Simulation summary

PBE run on CaCu5-type Cu5Sr (remark: doubtful) finished: total DOS at the Fermi energy = 0.500 states/eV per atom
MACE-MPA-0 (machine-learned potential) run on hexagonal tantalum indium sulfide TaInS2 (P-6m2, no. 187) finished: ΔE_f = -0.88 eV per atom
vdW-DF-cx run on tetragonal Co3Cu intermetallic (P4/mmm, no. 123) finished: density of states within about 0.2 eV of the Fermi energy = 1.122 states/eV per atom, ⟨v_F⟩ = 2.801 10⁵ m/s, spin polarization near the Fermi level = -69.89 %, largest on-site spin moment = 1.536 μ_B
MACE-MPA-0+D3(BJ) (machine-learned potential) run on rhombohedral lutetium scandium aluminum oxide LuScAl2O6 (R3, no. 146) finished: lowest zone-center optical phonon frequency (negative if imaginary) = 135.4 cm-1
BKS (force field) run on low quartz (silica), +1% (0001) biaxial strain finished: average volume per atom = 12.9 A^3/atom [observed: unstrained SiO2 (P3121): volume = 12.58 Å³/atom (diffraction)]
r²SCAN run on tetragonal SbSe3 (P4/mmm, no. 123) finished: average volume per atom = 24.3 A^3/atom
PBE run on CsCl-type RbBr (Pm-3m), on the lattice of CsBr finished: calculated direct gap E_g,dir = 3.973 eV [observed: unstrained RbBr (rocksalt, Fm-3m): band gap = 7.4 eV]
MACE-MPA-0+D3(BJ) (machine-learned potential) run on rhombohedral silver tantalum niobium oxide Ag2TaNbO6 (R-3, no. 148) finished: polycrystalline shear modulus in the Voigt-Reuss-Hill approximation = 68.94 GPa, Young's modulus (Voigt–Reuss–Hill average) = 183.4 GPa, elastic stiffness coefficient c11 = 288.7 GPa, elastic stiffness coefficient c12 = 120.9 GPa, elastic stiffness coefficient c13 = 136.3 GPa, elastic stiffness coefficient c33 = 258.3 GPa
RPBE run on monoclinic Al5As6Ga2InP2 (Pm, no. 6) (remark: doubtful) finished: CBM effective mass = 0.35 m_e
PBEsol run on monoclinic Ge3SiSn2 (Cm, no. 8) finished: ΔE_f = 0.08 eV per atom
r²SCAN run on monoclinic silver orthovanadate (C2/c, no. 15), -0.75% (001) biaxial strain (remark: doubtful) finished: CBM effective mass = 1.44 m_e
WC run on rhombohedral hafnium niobium nitride Hf3NbN4 (R-3m, no. 166) finished: density of states within about 0.2 eV of the Fermi energy = 0.342 states/eV per atom
PBE run on PtNi3Ga4 (R3), +0.5% biaxial strain in the (0001) plane finished: lattice constant a = 6.752 Å, lattice parameter c = 8.227 Å, ρ_calc = 9.970 g/cm3, average nearest-neighbor distance = 2.451 Å, shortest Ni–X distance (X in the first shell) = 2.441 Å, distance from nickel to the furthest atom in its first coordination sphere = 2.951 Å
PBEsol run on IrCo (R-3m), +2.4% uniaxial strain along [0001], other dimensions held finished: density of states within about 0.4 eV of the Fermi energy = 1.252 states/eV per atom, largest on-site spin moment = 1.685 μ_B, total energy per atom referenced to zero strain = 11.28 meV atom⁻¹, stress along the uniaxial loading direction (positive for tension) = 12.44 GPa
PBE run on rhombohedral calcium cyanamide (R-3m, no. 166), shear strain of +4.5% between the [0001] and [1-100] directions finished: reciprocal of the direction-averaged inverse hole effective mass = 0.889 m_e, total energy per atom referenced to zero strain = 0.942 meV atom⁻¹, shear stress component = 0.472 GPa
PBEsol run on manganese nickel chloride MnNiCl4, 2D sheet finished: electron affinity χ = 5.64 eV